Computed values

Task: estimate the GGA-PBE result for hexagonal WC in P-6m2 (-2% biaxial strain in the (0001) plane) (remark: without LO-TO splitting).
Answer: highest phonon wavenumber at q = 0 (without LO–TO splitting) 625 cm-1

Q: What does SevenNet-l3i5+D3(BJ) (machine-learned potential) give for NbTaO5 in P2/m, No. 10?
A: The average volume per atom is 14.1 Å³ per atom.

Q: What does MACE-MPA-0 (machine-learned potential) give for NbBiK2O6 in Fm-3m, No. 225 (remark: without LO-TO splitting)?
A: The highest phonon wavenumber at q = 0 (without LO–TO splitting) is 746 cm-1.

Q: What does SevenNet-l3i5 (machine-learned potential) give for MnFePdNi in Pmmm?
A: The average volume per atom is 12.7 Å³ per atom.

Task: estimate the GGA-PBEsol result for Ta2WMo2 in I4mm (-0.75% biaxial strain in the (001) plane).
Answer: ε_zz (z normal to the (001) plane) 0.579 %

Q: What does GGA-PBEsol give for LiH in Fm-3m (-3% biaxial strain in the (111) plane)?
A: The average volume per atom is 7.4 Å³ per atom.
As measured, unstrained LiH (Fm-3m) has a volume of 8.16 Å³/atom (diffraction).

Q: What does GGA-PBEsol give for CsPbCl3 (caesium lead chloride) in Amm2, No. 38?
A: The calculated E_g is 2.07 eV.

Q: What does DFT-LDA give for Ag3Ru7 in P-6m2, No. 187?
A: The average volume per atom is 13.9 Å³ per atom.

Task: estimate the PET-OMAD-S (machine-learned potential) result for MgCdZn2O4 in P3m1 (-1% uniaxial strain along [11-20]).
Answer: average volume per atom 12.8 Å³ per atom

Q: What does GLLB-SC give for chalcopyrite CGSe (uniaxially strained by +0.5% along [001])?
A: The calculated minimum direct band gap is 1.044 eV.
In the lab, unstrained CuGaSe2 (I-42d) shows a band gap of 1.64 eV.

Task: estimate the HSE03 result for a nanosheet of SnMg2Br6.
Answer: calculated E_g 3.52 eV

Q: What does r²SCAN give for Ni2MgP in Pnma, No. 62?
A: The average volume per atom is 12.5 Å³ per atom.

Task: estimate the GFN1-xTB (tight binding) result for ordered W0.5Mo0.5S2 in P-6m2, No. 187 (-1% (0001) biaxial strain) (remark: doubtful: it relaxed to a cell whose proportions differ from the given one's by over 8%).
Answer: lowest optical phonon frequency at Γ (imaginary shown as negative) 23.95 cm-1

Task: estimate the GGA-PBEsol result for RbAlO2 (rubidium aluminate) in Fd-3m, No. 227 (-1.6% (111) biaxial strain).
Answer: average volume per atom 16.1 Å³ per atom
When unstrained RbAlO2 (Fd-3m) is measured, the volume is 15.47 Å³/atom (diffraction).

Task: estimate the MACE-MPA-0+D3(BJ) (machine-learned potential) result for Lu4S5O in Cm, No. 8.
Answer: lowest optical phonon frequency at Γ (imaginary shown as negative) 58.04 cm-1

Task: estimate the SevenNet-0 (machine-learned potential) result for Nb4BCTe2 in P-3m1, No. 164.
Answer: lowest optical phonon frequency at Γ (imaginary shown as negative) -238.0 cm-1

Task: estimate the GGA-PBEsol result for Be12Hf in I4/mmm (remark: doubtful: it includes the strain energy of another functional's geometry).
Answer: ΔH_f -0.15 eV per atom

Task: estimate the r²SCAN+rVV10 result for HgCd2Te3 in Imm2, No. 44.
Answer: calculated E_g 0.44 eV

Task: estimate the HSE result for GdLiSe2 in R-3m, No. 166.
Answer: maximum spin magnetic moment on a single atom 7.003 Bohr magnetons

Task: estimate the revPBE result for NbZrSr2O6 in P4/mmm, No. 123.
Answer: average DOS within approximately ±0.2 eV of the Fermi level 0.232 states/eV per atom

Q: What does PET-OMAD-S (machine-learned potential) give for luzonite-type Ga0.75In0.25As?
A: The hardness (Vickers, empirical estimate) is 4.910 GPa, the polycrystalline longitudinal sound velocity is 4.369 km s⁻¹, the v_t (polycrystal) is 2.459 km s⁻¹ and the Debye temperature from elastic constants is 282.1 K.

Q: What does PET-OMat-S (machine-learned potential) give for Ru4GeSi3 in R3 (-1.2% uniaxial strain along [0001])?
A: The energy relative to the unstrained structure is 1.814 meV atom⁻¹ and the longitudinal stress in uniaxial tension (+) or compression (−) is -3.550 GPa.

Task: estimate the DFT-LDA result for ordered W0.5Mo0.5 in Cmmm, No. 65 (+1.5% (010) biaxial strain).
Answer: a 3.176 Å, b 4.364 Å, c-axis lattice parameter 4.499 Å, mass density 14.90 g/cm³, mean nearest-neighbor separation 2.699 Å and distance from molybdenum to the closest atom in its first coordination shell 2.699 Å

Q: What does GFN1-xTB (tight binding) give for CuPt-ordered Ga0.5Al0.5As (at p = 1 GPa) (remark: without LO-TO splitting)?
A: The highest phonon wavenumber at q = 0 (without LO–TO splitting) is 332 cm-1.